Simulation summary

HSE06 gives Al4Pt3Pd3Ca2 (space group Cmmm) a computed band gap of 0.00 eV.
HISS predicts that the (110) surface of MgC2 (space group P42/mnm) (13.9 Å film) has a computed band gap of 4.24 eV.
HSE06 gives Al2B2PAs3 (space group P1) a computed band gap of 1.20 eV.
PBEsol predicts that RuTiPb2O6 (space group Pm) (remark: doubtful: the gap is so narrow that the bands may be crossed or inverted) has a computed band gap of 0.05 eV.
r2SCAN gives the (001) surface plane of ScTaO4 (scandium tantalate) (space group P2_1) (film thickness 15.4 Å) a computed band gap of 3.67 eV.
HSE06 gives PbGe2Se2Te (space group Cm) a computed band gap of 0.65 eV.
PBEsol gives ordered SnS0.2Se0.8(100) (space group C2/m) (film thickness 12.1 Å) a computed band gap of 0.62 eV.
r2SCAN predicts that the (010) surface of CdZn3S4 (space group Cm) (9.6 Å film) has a computed band gap of 2.77 eV. Measurements on Cd0.25Zn0.75S (alloy, P63mc) find a band gap of 3.2 eV (film, optical absorption).
HSE06@PBE predicts that the (100) surface of GaAlN2 (space group Pca21) (8.2 Å film) has a computed band gap of 3.34 eV.
r2SCAN gives InZr4C2S(11-20) (space group P-6m2) (film thickness 5.0 Å) a computed band gap of 0.00 eV.
SCAN+rVV10 gives PdCaBN(100) (space group P4/nmm) (film thickness 5.6 Å) a computed band gap of 0.00 eV.
rSCAN gives RbK3Cl8F4 (space group I4/mmm) a computed band gap of 2.86 eV.
HISS predicts that a film, in (010) orientation, of Al3CuRu2 (around 12 Å thick, {110} surface in the parent cubic setting) has a computed band gap of 0.00 eV.
HSE06 gives Pb2MgS3(010) (space group Immm) (film thickness 11.5 Å) a computed band gap of 1.65 eV.
HSE06 predicts that Ga4IrFeY2(010) (space group Amm2) (film thickness 8.4 Å) (remark: not the ground state) has a computed band gap of 0.00 eV.
HSE06 gives IrKS2(11-20) (space group R3m) (film thickness 5.5 Å) (remark: doubtful: the run may have ended in a false, metastable or unconverged electronic or spin state) a computed band gap of 0.00 eV.
HSEsol predicts that ZnBe2Se3(010) (space group Cc) (film thickness 5.6 Å) has a computed band gap of 2.93 eV.
HSE06+D3 gives a nanosheet of Ga3In3S2Te4 (space group Cm) (2L) a computed band gap of 1.92 eV.
r2SCAN predicts that PbThI6 (space group P-31c) has a computed band gap of 2.74 eV.
HSE06 gives the (11-20) surface of Pt2PdGe4 (space group R-3m) (9.9 Å film) a computed band gap of 0.00 eV.
HSE06 predicts that Ni2Fe3(100) (space group Pmna) (film thickness 4.0 Å) has a computed band gap of 0.00 eV.
HSE06 gives CrIn2Se2S2 (space group Imma) a computed band gap of 0.00 eV.
HSE06 predicts that MnCuO2F2 (space group Cmmm) has a computed band gap of 0.00 eV.
HSE06 gives VNbC(010) (space group C2/m) (film thickness 9.0 Å) a computed band gap of 0.00 eV.
HSE06 gives Fe2NbTi3(110) (space group P4/mmm) (film thickness 8.3 Å) a computed band gap of 0.00 eV.
HSE12s predicts that Sn3Mn2O8(110) (space group C2/m) (film thickness 10.5 Å) has a computed band gap of 2.67 eV.
MS-PBEl gives PtRu(11-20) (space group R-3m) (film thickness 6.8 Å) a computed band gap of 0.00 eV.
HSE06 predicts that the (100) surface of Zr2TiN (space group Immm) (9.9 Å film) has a computed band gap of 0.00 eV.
r2SCAN+D4 predicts that TlK2PO4(100) (space group Imm2) (film thickness 14.2 Å) has a computed band gap of 2.95 eV.
mBEEF gives ScZrRuFe (space group F-43m) a computed band gap of 0.00 eV.
HSE06 predicts that VO2 (vanadium dioxide) (space group C2/m) (remark: doubtful) has a computed band gap of 0.53 eV. Experiment gives VO2 (phase not stated) a band gap of 0.67 eV (semiconducting state, below transition).
HSE06 gives ordered PbSe0.5Te0.5(110) (space group P4/nmm) (film thickness 9.4 Å) a computed band gap of 1.13 eV. In experiments on bulk PbSe0.5Te0.5 (alloy, Fm-3m), the band gap is 0.3 eV (300 K, optical gap).